First-principles data

[DFT-r2SCAN] Gd3Os (Pnma, orthorhombic) (remark: the magnetic order is undecided): site magnetic moment (max.) = 7.16 Bohr magnetons, magnetisation μ0M = 0.00 T, unsigned degree of spin polarisation at EF = 0.00 %, ferromagnetic stabilization energy relative to the lowest competing magnetic order = -9 meV per magnetic atom
[DFT-r2SCAN] VFeSb (F-43m): site magnetic moment (max.) = 1.81 Bohr magnetons, magnetisation μ0M = 0.00 T, unsigned degree of spin polarisation at EF = 97 %
[DFT-r2SCAN] TiZn (P4/mmm, tetragonal): site magnetic moment (max.) = 0.76 Bohr magnetons, magnetisation μ0M = 0.00 T, unsigned degree of spin polarisation at EF = 0.00 %, ferromagnetic stabilization energy relative to the lowest competing magnetic order = -6 meV per magnetic atom
[DFT-r2SCAN] Sc2Sn (Pnma, orthorhombic) (remark: the magnetic order is undecided): site magnetic moment (max.) = 0.07 Bohr magnetons, magnetisation μ0M = 0.02 T, unsigned degree of spin polarisation at EF = 39 %, ferromagnetic stabilization energy relative to the lowest competing magnetic order = 0.0 meV per magnetic atom
[DFT-r2SCAN] Y2Cr2C3 (C2/m, monoclinic): site magnetic moment (max.) = 0.78 Bohr magnetons, magnetisation μ0M = 0.00 T, unsigned degree of spin polarisation at EF = 0.00 %, ferromagnetic stabilization energy relative to the lowest competing magnetic order = -9 meV per magnetic atom
[DFT-r2SCAN] D03 Fe3Ge: site magnetic moment (max.) = 2.71 Bohr magnetons, magnetisation μ0M = 1.758 T, unsigned degree of spin polarisation at EF = 47 %, ferromagnetic stabilization energy relative to the lowest competing magnetic order = 96 meV per magnetic atom; vs observed: saturation moment per atom 1.323 μB (saturation magnetisation); Fe3Ge (Pm-3m): ordered moment 2.2 μB (for Fe, by magnetisation measurements)
[r2SCAN+U] NiGeTeO6 (P-31c): site magnetic moment (max.) = 1.76 Bohr magnetons, magnetisation μ0M = 0.00 T, ferromagnetic stabilization energy relative to the lowest competing magnetic order = -6 meV per magnetic atom
[DFT-r2SCAN] UNiAs2 (P4/nmm, tetragonal): site magnetic moment (max.) = 2.18 Bohr magnetons, magnetisation μ0M = 0.00 T, unsigned degree of spin polarisation at EF = 0.00 %, ferromagnetic stabilization energy relative to the lowest competing magnetic order = -12 meV per magnetic atom
[DFT-r2SCAN] L12 Fe3Ga: site magnetic moment (max.) = 2.60 Bohr magnetons, magnetisation μ0M = 1.75 T, unsigned degree of spin polarisation at EF = 48 %, ferromagnetic stabilization energy relative to the lowest competing magnetic order = 155 meV per magnetic atom; vs observed: Fe3Ga (Fm-3m): ordered moment 2.5 μB (for Fe)
[DFT-r2SCAN] MnNi2 (Cmmm, orthorhombic) (remark: the magnetic order is undecided): site magnetic moment (max.) = 3.55 Bohr magnetons, magnetisation μ0M = 1.65 T, unsigned degree of spin polarisation at EF = 47 %, ferromagnetic stabilization energy relative to the lowest competing magnetic order = 3 meV per magnetic atom
[DFT-r2SCAN] ScZr (P-6m2, hexagonal): site magnetic moment (max.) = 0.14 Bohr magnetons, magnetisation μ0M = 0.07 T, unsigned degree of spin polarisation at EF = 3 %, ferromagnetic stabilization energy relative to the lowest competing magnetic order = 4 meV per magnetic atom
[DFT-r2SCAN] Hf3Co2Zn3 (P-62m, hexagonal): site magnetic moment (max.) = 0.78 Bohr magnetons, magnetisation μ0M = 0.00 T, unsigned degree of spin polarisation at EF = 0.00 %, ferromagnetic stabilization energy relative to the lowest competing magnetic order = -18 meV per magnetic atom
[DFT-r2SCAN] HfFe2Si2 (Pbcm, orthorhombic): site magnetic moment (max.) = 2.11 Bohr magnetons, magnetisation μ0M = 0.00 T, unsigned degree of spin polarisation at EF = 0.00 %, ferromagnetic stabilization energy relative to the lowest competing magnetic order = -57 meV per magnetic atom
[DFT-r2SCAN] Mn3FeSi4 (R3, rhombohedral): site magnetic moment (max.) = 2.11 Bohr magnetons, magnetisation μ0M = 0.91 T, unsigned degree of spin polarisation at EF = 53 %, ferromagnetic stabilization energy relative to the lowest competing magnetic order = 55 meV per magnetic atom
[DFT-r2SCAN] CaFeAl4 (Pmma, orthorhombic): site magnetic moment (max.) = 1.57 Bohr magnetons, magnetisation μ0M = 0.00 T, unsigned degree of spin polarisation at EF = 0.00 %, ferromagnetic stabilization energy relative to the lowest competing magnetic order = -12 meV per magnetic atom
[DFT-r2SCAN] Fe5Ni (Cmmm, orthorhombic): site magnetic moment (max.) = 3.03 Bohr magnetons, magnetisation μ0M = 2.44 T, unsigned degree of spin polarisation at EF = 48 %, ferromagnetic stabilization energy relative to the lowest competing magnetic order = 101 meV per magnetic atom
[DFT-r2SCAN] CoTe (P63/mmc, hexagonal): site magnetic moment (max.) = 1.53 Bohr magnetons, magnetisation μ0M = 0.00 T, unsigned degree of spin polarisation at EF = 0.00 %, ferromagnetic stabilization energy relative to the lowest competing magnetic order = -8 meV per magnetic atom
[DFT-r2SCAN] CuAl2-type FeSn2: site magnetic moment (max.) = 2.50 Bohr magnetons, magnetisation μ0M = 0.00 T, unsigned degree of spin polarisation at EF = 0.00 %, ferromagnetic stabilization energy relative to the lowest competing magnetic order = -63 meV per magnetic atom; vs observed: ordered moment 1.7 μB (for Fe, 5 K, magnetic structure in MAGNDATA)
[DFT-r2SCAN] hexagonal Laves phase VBe2 (remark: the magnetic order is undecided): site magnetic moment (max.) = 0.71 Bohr magnetons, magnetisation μ0M = 0.00 T, unsigned degree of spin polarisation at EF = 0.00 %, ferromagnetic stabilization energy relative to the lowest competing magnetic order = 0.0 meV per magnetic atom
[DFT-r2SCAN] ThCo2As2 (P4/nmm, tetragonal) (remark: the magnetic order is undecided): site magnetic moment (max.) = 1.02 Bohr magnetons, magnetisation μ0M = 0.00 T, unsigned degree of spin polarisation at EF = 0.00 %, ferromagnetic stabilization energy relative to the lowest competing magnetic order = -1 meV per magnetic atom
[DFT-r2SCAN] Y6C3Se2 (C2/m) (remark: the magnetic order is undecided): site magnetic moment (max.) = 0.02 Bohr magnetons, magnetisation μ0M = 0.05 T, unsigned degree of spin polarisation at EF = 18 %
[DFT-r2SCAN] Ni2ZrGe (P63/mmc) (remark: the magnetic order is undecided): site magnetic moment (max.) = 0.12 Bohr magnetons, magnetisation μ0M = 0.05 T, unsigned degree of spin polarisation at EF = 34 %, ferromagnetic stabilization energy relative to the lowest competing magnetic order = 1 meV per magnetic atom
[DFT-r2SCAN] La3AlGe (Pmc21, orthorhombic): site magnetic moment (max.) = 0.09 Bohr magnetons, magnetisation μ0M = 0.00 T, unsigned degree of spin polarisation at EF = 4 %, ferromagnetic stabilization energy relative to the lowest competing magnetic order = 4 meV per magnetic atom